[MACE-MPA-0 (machine-learned potential)] CuIr2P2I2 (F-43m, #216): volume = 21.7 Å3/atom
[DFT (PBEsol)] CoNiCuIn (F-43m, #216): formation energy from the elements = 0.15 eV per atom
[DFT-LDA] Ge2Sc2Te5 (P-3m1, #164): B0 = 41 GPa
[SevenNet-0 (machine-learned potential)] stannous sulfide (Pnma, #62), -2.4% biaxial strain in the (010) plane: volume = 24.9 Å3/atom [experimental value: unstrained SnS (Pnma): volume = 24.19 Å³/atom (diffraction)]
[HSE06@PBE] SnMgO2 (P4mm, #99): theoretical E_gap = 2.32 eV
[DFT (PBE)] rock-salt indium mononitride (Fm-3m, #225), on the lattice of HfN: G_VRH = 132.9 GPa, VRH-averaged elastic modulus E = 341.4 GPa, C11 = 442.5 GPa, C12 = 175.6 GPa, C44 = 132.5 GPa
[DFT-LDA] La2TiFeO6 (R-3, #148): mean density of states in a window of roughly ±0.2 eV centred on EF = 0.342 states/eV per atom, electron spin polarization in an energy window around EF = -100 %, largest on-site spin moment = 3.693 μB
[r2SCAN+D4] GaAl2As3 (Imm2, #44): theoretical E_gap = 1.80 eV
[HSE06 hybrid DFT] BaSrHfTiO6 (F-43m): theoretical E_gap = 3.98 eV
[DFT (PBEsol)] Sr3Ru2O7 (I4/mmm), -4.5% uniaxial strain along [110] (remark: doubtful): magnetic moment = 0.12 μ_B/atom
[RPBE] Hf5NbC6 (C2/m, #12): mean density of states in a window of roughly ±0.4 eV centred on EF = 0.182 states/eV per atom
[EAM (force field)] PtCuAl (F-43m, #216): lowest q = 0 optical phonon frequency ν_opt (minus sign if imaginary) = 181.9 1/cm
[DFT (PBE)] ordered CrP0.5As0.5 (Pmn2_1, #31): electron spin polarization in an energy window around EF = 29.50 %, largest on-site spin moment = 0.793 μB
[DFT (PBE)] Sb2SeTe2, freestanding sheet (remark: doubtful): E_vac − E_VBM = 5.03 eV
[PW91] ScCu2InO4 (P312, #149): direction-averaged hole mass mh (harmonic mean) = 3.228 mₑ
[DFT (PBE)] Pb2Zn2STe3 (Pm) (remark: doubtful: it includes the strain energy of another functional's geometry): formation energy from the elements = -0.38 eV per atom